At the PET-OMat-S+D3(BJ) (machine-learned potential) level, ZnSe (+2% (001) biaxial strain, out-of-plane dimension fixed) shows a strain energy of 7.397 meV atom⁻¹ and an average in-plane stress (tensile positive) of 2.484 GPa.
At the r2SCAN level, a two-dimensional crystal of PbIn2Te4 (constrained to the PbBi2Te4 lattice) shows an ionization energy of 5.56 eV.
According to LDA, HgInGaTe4 (space group I-4) (remark: doubtful: it includes the strain energy of another functional's geometry) has a formation energy per atom of -0.22 eV atom⁻¹.
Measurements on ZnS (P63mc) find a C33 of 138 GPa (single crystal, ultrasonic), a C44 of 28.6 GPa and a Poisson's ratio of 0.31 (single crystal). Measurements on ZnS (F-43m) find a transverse speed of sound of 2.78 km/s (from the shear modulus and density). Measurements on ZnS (phase not stated) find a Debye temperature of 315 K (calorimetric, low-temperature limit). Measurements on ZnS (sphalerite, F-43m) find a longitudinal speed of sound of 5.31 km/s (mean value for mineral). At the PBEsol+D3 level, wurtzite ZnS (space group P63mc) shows a C33 of 166.8 GPa, a C44 of 29.05 GPa, a VRH Poisson's ratio of 0.324, an isotropic aggregate V_P of 5.578 km/s, a polycrystalline transverse sound velocity of 2.849 km/s and a Debye temperature from elastic wave velocities of 358.0 K.
According to PBE+D3(BJ), TiSnS4 (space group P-3m1) (+2.4% (0001) biaxial strain, out-of-plane dimension fixed) has a directionally averaged hole effective mass (harmonic mean) of 0.671 m0, a strain energy of 10.77 meV atom⁻¹ and an average in-plane stress (tensile positive) of 3.728 GPa.
At the PBE+U level, CaCo2C2O7 (space group R32) shows a largest single-site spin moment (m_max) of 2.590 μB.
According to PBE, TiO2 (space group P3121) (remark: doubtful) has a minimum optical phonon frequency ω_min at the Γ point (imaginary modes negative) of 31.88 cm-1.
At the PBE level, a sheet of SnSe2 (+0.5% biaxial strain in its plane) (remark: without LO-TO splitting) shows a highest optical phonon frequency at Γ of 248 cm-1.
At the PET-OMAD-S (machine-learned potential) level, Al2BP3 (space group I-4m2) shows a volume per atom of 17.2 Å³/atom.
At the PBEsol level, Li2NbBiO6 (space group R-3) (uniaxial strain ∥ [0001]: -0.75%) shows an a-axis length of 5.223 Å, a lattice parameter c of 14.21 Å, a D_calc of 6.110 g/cc, a mean nearest-neighbour distance of 1.970 Å, a minimum distance from Bi to its nearest neighbors of 2.106 Å and a longest center-to-vertex distance in the Bi coordination polyhedron of 2.106 Å.
At the Stillinger-Weber (force field) level, a two-dimensional crystal of WS2 (in-plane ε_xx = ε_yy = -1.5%) shows a strain energy of 6.426 meV atom⁻¹ and an average in-plane stress (tensile positive) of -2.511 N/m.
In experiments on AlGa2N3 (alloy, P63mc), the band gap is 4.09 eV (film, photoluminescence peak). At the PBE0@PBE level, AlGa2N3 (space group Imm2) (+1.5% (001) biaxial strain, out-of-plane dimension fixed) shows a computed direct band gap of 4.186 eV.